Formula  Space group  System  measured  Theory  Remark  Result
Ag2FBr  Amm2, no. 38  external pressure of 12 GPa  -  GGA-PBEsol  doubtful  b 3.563 Å
calcium sulphate  Pmn21, no. 31  -  -  GGA-PBE  doubtful  b 4.926 Å; lattice parameter c 4.910 Å
InCuO  Cmme, no. 67  -  -  GGA-PBEsol  doubtful  b 8.509 Å; lattice parameter c 4.038 Å
AlB2N2P  Imm2, no. 44  -  -  GGA-PBEsol  -  b 4.218 Å; lattice parameter c 14.54 Å; density 2.277 g/cm3; mean nearest-neighbour (NN) spacing 1.601 Å
silver copper sulfide  Cmcm, no. 63  external pressure of 5 GPa  AgCuS (Cmcm): a = 4.06, b = 6.66, c = 7.99 Å (diffraction, on the paper's own axes)  GGA-PBEsol  doubtful  b 6.456 Å
In2B2N3As  Pmm2, no. 25  -  -  rVV10  doubtful  b 6.969 Å
InNa3Se2  Pmmm  at 0.5 GPa  -  r²SCAN  doubtful: the k-mesh, or the interpolation on it, may be too coarse  b 5.378 Å; density 3.096 g/cm3; mean nearest-neighbour (NN) spacing 2.750 Å; shortest Se–neighbor distance in the first coordination shell 2.689 Å; relative volume variation -2.967 %
Co2Pd  Cmcm, no. 63  spin polarisation off  -  GGA-PBEsol  doubtful  b 13.57 Å
ordered Sn0.5Ge0.5Se0.25Te0.75  Cm, no. 8  -3% [001] uniaxial strain  -  GGA-PBE  -  b 4.316 Å; lattice parameter c 7.526 Å; density 6.024 g/cm3; mean nearest-neighbour (NN) spacing 2.891 Å; shortest Ge–neighbor distance in the first coordination shell 2.859 Å; average strain perpendicular to the loading direction 0.754 %
Au2AgSn  Amm2, no. 38  -  -  r²SCAN  doubtful  b 6.221 Å; lattice parameter c 10.48 Å
ordered GeS0.5Se0.5  -  2D sheet  -  GGA-PBE  doubtful  b 4.311 Å
KAuS  Cmcm, no. 63  -2.4% [001] uniaxial strain  KAuS (Cmcm): a = 6.304, b = 7.85, c = 6.52 Å (diffraction, on the paper's own axes)  GGA-PBEsol  doubtful  b 7.928 Å; longest K–neighbour distance in the first coordination sphere 3.801 Å